Computed values

CuFe2F6 [P42/mnm]; PBE+U; a-axis lattice constant: 4.726 Å; c-axis length: 9.985 Å
NiAs-type MoN [P63/mmc]; PET-OMAD-S (machine-learned potential); volume: 10 Å³ per atom; vs experiment: MoN (P63mc): volume = 10.01 Å³/atom (diffraction)
tetragonal Al4NbRu5 [#83], +1.5% shear, axes [110] and [001]; optB86b-vdW; electronic density of states near the Fermi level (within about 0.2 eV): 0.559 states/eV per atom
monoclinic CN2Nb4Si [#12], biaxially strained by +4.5% in the (001) plane; SevenNet-0 (machine-learned potential); volume: 14 Å³ per atom
Cl4Cr3InO4, sheet; HSE06 (remark: doubtful); conduction band minimum below the vacuum level: 3.8 eV
orthorhombic C2GeSi3 [#25], under biaxial strain of +1.6% in the (010) plane, other dimensions fixed; PBEsol (remark: doubtful: the k-mesh, or the interpolation on it, may be too coarse); mean nearest-neighbor separation: 2.002 Å; shortest Ge–neighbor distance in the first coordination shell: 2.330 Å; longest Ge bond length in the first coordination shell: 2.415 Å
hexagonal CuIn3S3Te2 [#189]; PBE; volume: 35 Å³ per atom
Sn3Si3C4Ge2 [P3m1], -3% uniaxial strain along [1-100]; LDA; electronic density of states near the Fermi level (within about 0.4 eV): 0.141 states/eV per atom
orthorhombic CGeSnTa [#25]; PET-OMat-S (machine-learned potential) (remark: doubtful: it relaxed to a cell whose proportions differ from the given one's by over 8%); G_VRH: 7.32 GPa; VRH Young's modulus: 21.20 GPa; Poisson's ratio νH in the Hill approximation: 0.449; longitudinal wave velocity of the polycrystalline aggregate: 3.152 km/s; isotropic aggregate VS: 0.960 km/s; Debye characteristic temperature from elastic data: 119.8 K
KPtS6I [P312]; MACE-MPA-0 (machine-learned potential); elastic stiffness c44: 5.82 GPa
trigonal Cd6SSe5 [#156]; Stillinger-Weber (force field); volume: 27 Å³ per atom
trigonal STeTi [#164], keeping the MoSTe lattice; PBE+D3(BJ); magnetization M: 0.0 μB per atom
monoclinic AsNb4P3 [#9], ordered, space group Cc, 38% unlike pairs; PBE (remark: doubtful: it includes the strain energy of another functional's geometry); configurational energy (C2 ordering taken as zero): -5.375 meV atom⁻¹
ScSbSe2Te [R3m]; PBE+D3(BJ) (remark: doubtful: the gap is so narrow that the bands may be inverted); electron effective mass: 0.76 mₑ
monoclinic Mo2Se3Te5W2 [#6], under biaxial strain of +1.5% in the (001) plane, other dimensions fixed; PBE+D3(BJ); theoretical energy band gap: 0.0 eV
orthorhombic Al2As2In3Sb3 [#44], uniaxial strain ∥ [001]: -3%; r2SCAN; theoretical energy band gap: 0.4 eV
MoSeTe, sheet, +3% biaxial strain in its plane; PBE; lowest Γ-point phonon frequency excluding acoustic modes (imaginary reported as negative): 130.7 cm-1
orthorhombic GeSiTi2 [#21]; PET-MAD-S 1.6 (machine-learned potential); lowest Γ-point phonon frequency excluding acoustic modes (imaginary reported as negative): -132.4 cm-1
rhombohedral CuFe6Sn4 [#166]; PET-OMat-S (machine-learned potential); E_form: 0.1 eV atom⁻¹
orthorhombic Fe2Ni [#67]; PBEsol; a-axis lattice constant: 2.857 Å; lattice parameter b: 3.882 Å; c-axis length: 11.67 Å; ρ: 8.745 g/cm^3; mean nearest-neighbor separation: 2.397 Å; min. NN distance for Ni: 2.391 Å
tetragonal C2HfZr [#123], keeping the ZrTiC2 lattice; PET-OMAD-S (machine-learned potential); bulk modulus K: 312 GPa
tetragonal N3VZr2 [#139]; r2SCAN; magnetization M: 0.4 μB per atom
orthorhombic Mo3NbTi2 [#65], biaxially strained by +2.4% in the (001) plane; MACE-MPA-0 (machine-learned potential); volume: 17 Å³ per atom
InAl3P2As2 [Pm], +0.8% biaxial strain in the (001) plane; PBE; theoretical energy band gap: 1.1 eV
AuAg3In2 [P-6m2], at 2 GPa; PET-OMAD-S (machine-learned potential); volume: 18 Å³ per atom
monoclinic Cu6MgO7 [#12]; PBEsol; volume: 9 Å³ per atom
trigonal In2O3 [#164], keeping the Gd2O3 lattice; r2SCAN (remark: doubtful: the gap is so narrow that the bands may be crossed or inverted); theoretical minimum direct band gap: 0.305 eV; vs experiment: unstrained In2O3 (cubic, Ia-3): band gap = 2.8 eV (direct)
orthorhombic As2Ca2OSr2 [#35], biaxially strained by -2% in the (100) plane; PBE0@PBE; theoretical minimum direct band gap: 2.801 eV
tetragonal PtRuSi2Zr [#119]; PET-OMat-S (machine-learned potential); volume: 16 Å³ per atom
Cu [Fm-3m]; PBEsol+SOC; theoretical energy band gap: 0.0 eV; vs experiment: band gap = 0 eV (a metal, no gap)
trigonal CN5V5Zr [#156], biaxially strained by +2% in the (0001) plane; revTPSS; electronic density of states near the Fermi level (within about 0.4 eV): 0.469 states/eV per atom
Cd4Se3Te [Cm], +1.12% shear strain between [010] and [100]; PET-OMAD-S (machine-learned potential); E_strained − E_unstrained: 0.122 meV atom⁻¹; shear stress component: 0.114 GPa